Computed values

crystal, space group, system, experiment, functional, remark, result
BeCuInSe₃, #8, -, -, PET-OMAD-S (machine-learned potential), without LO-TO splitting, highest Γ-point phonon frequency 504 cm^-1
BaCa₂MgO, #123, -, -, r²SCAN, -, electronic density of states near the Fermi level (within about 0.2 eV) 0.489 states/eV per atom; shear modulus (VRH average) 22.86 GPa; E_VRH 56.48 GPa; C11 57.61 GPa; C12 35.16 GPa; C13 17.93 GPa
BaPdO3, P63mc, -, -, r²SCAN, -, computed electronic band gap 1.94 eV
V3Mo2Pd, P4/mmm, -, -, BLYP, -, electronic density of states near the Fermi level (within about 0.2 eV) 1.075 states/eV per atom
Y₃RuAl₃Si₂, #189, -, -, PBEsol, -, electronic density of states near the Fermi level (within about 0.2 eV) 0.376 states/eV per atom; shear modulus (VRH average) 72.07 GPa; E_VRH 175.1 GPa; C11 171.5 GPa; C12 41.95 GPa; C13 78.32 GPa
δ-GaSe, P63mc, +1% uniaxial strain along [1-100], -, r2SCAN+D3(BJ), -, elastic strain energy 0.721 meV/atom; uniaxial stress (tension positive) 0.938 GPa
RbAgF₂, #166, -, -, BEEF-vdW, -, bulk elastic modulus 15 GPa
AuAgCu, Imm2, -, -, HSE06, -, electronic density of states near the Fermi level (within about 0.2 eV) 0.211 states/eV per atom; mean Fermi velocity ⟨v_F⟩ 13.72 10⁵ m/s
orthorhombic tridymite (SiO2), C2221, +1% biaxial strain in the (001) plane, unstrained SiO2 (C2221): volume 15.08 Å³/atom (diffraction), Tersoff (force field), -, mean atomic volume 15.9 Å³ per atom
AgLa3Y2, P4/mmm, -, -, SevenNet-0 (machine-learned potential), -, C44 3.69 GPa; ν_VRH 0.433; polycrystalline longitudinal elastic wave velocity v_l 2.730 km s⁻¹; transverse acoustic velocity v_T in polycrystalline form 0.940 km s⁻¹; θ_D^el 99.10 K
ScInN₂, #129, -, -, PBEsol, -, θ_D^el 624.2 K
TaNbV₃, #8, pressurized to 3 GPa, -, r²SCAN, -, electronic density of states near the Fermi level (within about 0.2 eV) 1.447 states/eV per atom
Mo2RuIr5Al4, I4/mmm, +0.8% uniaxial strain along [100], -, HSE06, -, mean atomic volume 13.7 Å³ per atom
YMoO3, Pnma, +1.2% uniaxial strain along [001], -, PBEsol, not the ground state; doubtful, elastic strain energy 0.928 meV/atom; uniaxial stress (tension positive) 2.176 GPa
Hf2S, P63/mmc, -1.2% uniaxial strain along [11-20], -, SevenNet-l3i5 (machine-learned potential), -, mean atomic volume 19.4 Å³ per atom
Ba₂Ca₂As₂O, #139, -, -, DD-r2SCANH, -, computed minimum direct energy gap 1.488 eV